DFT results

rhombohedral Bi3SbTe6 (R3m), (0001) in-plane biaxial strain of -2.4% / PBE+D3(BJ) / a-axis lattice constant: 4.254 Å / c-axis lattice parameter: 61.89 Å / density: 7.778 g cm⁻³ / nearest-neighbor distance averaged over all atoms: 3.063 Å / smallest first-neighbour distance of tellurium: 2.995 Å / longest Te–neighbour distance in the first coordination sphere: 3.222 Å
orthorhombic CoNi3Si8 (Cmmm), (001) in-plane biaxial strain of +1% / DFT (PBEsol) / a-axis lattice constant: 7.646 Å / cell parameter along the b axis: 10.80 Å / c-axis lattice parameter: 3.765 Å / density: 4.909 g cm⁻³ / nearest-neighbor distance averaged over all atoms: 2.314 Å / smallest first-neighbour distance of nickel: 2.328 Å
orthorhombic ordered Ga0.5Al0.5N (Pmn2_1) / DFT (PBEsol) / a-axis lattice constant: 3.146 Å / cell parameter along the b axis: 5.447 Å / c-axis lattice parameter: 5.093 Å / density: 4.746 g cm⁻³ / nearest-neighbor distance averaged over all atoms: 1.902 Å
cubic Hg2O (Pn-3m), at 2 GPa / r2SCAN meta-GGA / a-axis lattice constant: 5.131 Å / density: 10.25 g cm⁻³ / nearest-neighbor distance averaged over all atoms: 2.222 Å
tetragonal La2PdCuSb4 (P-4m2) / DFT (PBEsol) / a-axis lattice constant: 4.416 Å / c-axis lattice parameter: 10.01 Å / density: 7.952 g cm⁻³ / nearest-neighbor distance averaged over all atoms: 2.930 Å / smallest first-neighbour distance of palladium: 2.664 Å / longest Pd–neighbour distance in the first coordination sphere: 2.664 Å
hexagonal BiTeCl (P6_3mc) / PBE+D3(BJ) / a-axis lattice constant: 4.244 Å / c-axis lattice parameter: 12.46 Å / density: 6.357 g cm⁻³ / nearest-neighbor distance averaged over all atoms: 2.990 Å / smallest first-neighbour distance of bismuth: 2.976 Å / longest Bi–neighbour distance in the first coordination sphere: 3.019 Å [expt.: a = 4.245, c = 12.399 Å (hexagonal layered low-pressure phase, single crystal, single-crystal XRD)]
GeSiO4 (R-3m) / DFT (PBE) / a-axis lattice constant: 5.462 Å / c-axis lattice parameter: 26.76 Å / density: 2.373 g cm⁻³ / nearest-neighbor distance averaged over all atoms: 1.644 Å
hexagonal ZrCo6Ge3Si3 (P-6m2), uniaxial strain ε = +1.6% along [1-100] / r2SCAN meta-GGA / a-axis lattice constant: 5.004 Å / c-axis lattice parameter: 7.527 Å / density: 7.673 g cm⁻³ / nearest-neighbor distance averaged over all atoms: 2.371 Å / smallest first-neighbour distance of zirconium: 2.567 Å / longest Zr–neighbour distance in the first coordination sphere: 3.115 Å
orthorhombic La2WO6 (P2_12_12_1), uniaxial strain ε = +1% along [010] / r2SCAN meta-GGA / a-axis lattice constant: 5.458 Å / cell parameter along the b axis: 9.517 Å / c-axis lattice parameter: 10.35 Å / density: 6.891 g cm⁻³ / nearest-neighbor distance averaged over all atoms: 2.032 Å / smallest first-neighbour distance of lanthanum: 2.359 Å
GeSi3C3Sn (P3m1), +1% uniaxial strain along [1-100] / DFT (PBEsol) / a-axis lattice constant: 3.376 Å / c-axis lattice parameter: 11.41 Å / density: 4.620 g cm⁻³ / nearest-neighbor distance averaged over all atoms: 1.962 Å / smallest first-neighbour distance of germanium: 2.277 Å / longest Ge–neighbour distance in the first coordination sphere: 2.284 Å
monoclinic CuGaW2O8 (C2/c), (100) in-plane biaxial strain of +2% / r2SCAN meta-GGA / a-axis lattice constant: 9.050 Å / cell parameter along the b axis: 11.60 Å / c-axis lattice parameter: 5.034 Å / density: 7.907 g cm⁻³ / nearest-neighbor distance averaged over all atoms: 1.890 Å / smallest first-neighbour distance of tungsten: 1.811 Å
Fe (I4/mmm), +1.2% uniaxial strain along [001] / DFT (PBE) / a-axis lattice constant: 2.416 Å / c-axis lattice parameter: 3.727 Å / density: 8.526 g cm⁻³ / nearest-neighbor distance averaged over all atoms: 2.416 Å / smallest first-neighbour distance of iron: 2.416 Å / longest Fe–neighbour distance in the first coordination sphere: 2.528 Å [expt.: unstrained Fe (Fe I, Im-3m): density 7.84 g/cm³]
hexagonal WCrTe4 (P-6m2), (0001) in-plane biaxial strain of +1.2% / rev-vdW-DF2 / a-axis lattice constant: 3.623 Å / c-axis lattice parameter: 13.60 Å / density: 8.014 g cm⁻³ / nearest-neighbor distance averaged over all atoms: 2.720 Å / smallest first-neighbour distance of tungsten: 2.752 Å / longest W–neighbour distance in the first coordination sphere: 2.752 Å
orthorhombic MnFe2Pt4Ni5 (Pmmm) / DFT (PBEsol) / a-axis lattice constant: 3.640 Å / cell parameter along the b axis: 3.703 Å / c-axis lattice parameter: 11.07 Å / density: 13.81 g cm⁻³ / nearest-neighbor distance averaged over all atoms: 2.551 Å / smallest first-neighbour distance of manganese: 2.581 Å
monoclinic Sc2GaAl3N6 (Cm), uniaxial strain ε = +1% along [001] / DFT (PBEsol) / a-axis lattice constant: 11.64 Å / cell parameter along the b axis: 3.244 Å / c-axis lattice parameter: 7.723 Å / density: 3.793 g cm⁻³ / nearest-neighbor distance averaged over all atoms: 1.926 Å / smallest first-neighbour distance of aluminum: 1.854 Å
orthorhombic Si5CGe4 (Imm2) / DFT (PBEsol) / a-axis lattice constant: 3.732 Å / cell parameter along the b axis: 18.83 Å / c-axis lattice parameter: 5.266 Å / density: 3.975 g cm⁻³ / nearest-neighbor distance averaged over all atoms: 2.201 Å / smallest first-neighbour distance of silicon: 1.910 Å
monoclinic ordered Cd0.25Zn0.75O (Pm), (001) in-plane biaxial strain of +1.5% / DFT (PBE) / a-axis lattice constant: 5.534 Å / cell parameter along the b axis: 3.406 Å / c-axis lattice parameter: 5.792 Å / density: 5.667 g cm⁻³ / nearest-neighbor distance averaged over all atoms: 2.030 Å / smallest first-neighbour distance of cadmium: 2.188 Å
rhombohedral Sc2InHf2N5 (R-3m) / DFT (PBE) / a-axis lattice constant: 3.236 Å / c-axis lattice parameter: 43.41 Å / density: 7.992 g cm⁻³ / nearest-neighbor distance averaged over all atoms: 2.270 Å
rhombohedral ordered Ge0.9Si0.1 (R3m), (0001) in-plane biaxial strain of -2.4% / DFT (PBEsol) / a-axis lattice constant: 3.899 Å / c-axis lattice parameter: 49.31 Å / density: 5.231 g cm⁻³ / nearest-neighbor distance averaged over all atoms: 2.404 Å / smallest first-neighbour distance of silicon: 2.389 Å / longest Si–neighbour distance in the first coordination sphere: 2.395 Å
KLiTa2O6 (R3), -2.4% biaxial strain in the (0001) plane / DFT (PBE) / a-axis lattice constant: 5.499 Å / c-axis lattice parameter: 14.18 Å / density: 6.760 g cm⁻³ / nearest-neighbor distance averaged over all atoms: 2.015 Å / smallest first-neighbour distance of potassium: 2.613 Å / longest K–neighbour distance in the first coordination sphere: 2.973 Å
orthorhombic Nb2Mo5 (Fmmm), uniaxial strain ε = +2% along [100] / DFT (PBEsol) / a-axis lattice constant: 3.226 Å / cell parameter along the b axis: 4.479 Å / c-axis lattice parameter: 31.06 Å / density: 9.849 g cm⁻³ / nearest-neighbor distance averaged over all atoms: 2.712 Å / smallest first-neighbour distance of molybdenum: 2.687 Å
B6N5P (P-6m2) / r2SCAN+D3(BJ) / a-axis lattice constant: 2.646 Å / c-axis lattice parameter: 20.23 Å / density: 2.246 g cm⁻³ / nearest-neighbor distance averaged over all atoms: 1.527 Å / smallest first-neighbour distance of boron: 1.527 Å / longest B–neighbour distance in the first coordination sphere: 1.527 Å
HfTaV2Si4 (Pmmm) / DFT (PBEsol) / a-axis lattice constant: 3.458 Å / cell parameter along the b axis: 4.453 Å / c-axis lattice parameter: 7.529 Å / density: 8.215 g cm⁻³ / nearest-neighbor distance averaged over all atoms: 2.530 Å
NaBe2BO3F2 (R32), at 5 GPa / r2SCAN meta-GGA / a-axis lattice constant: 4.385 Å / c-axis lattice parameter: 13.92 Å / density: 2.962 g cm⁻³ / nearest-neighbor distance averaged over all atoms: 1.558 Å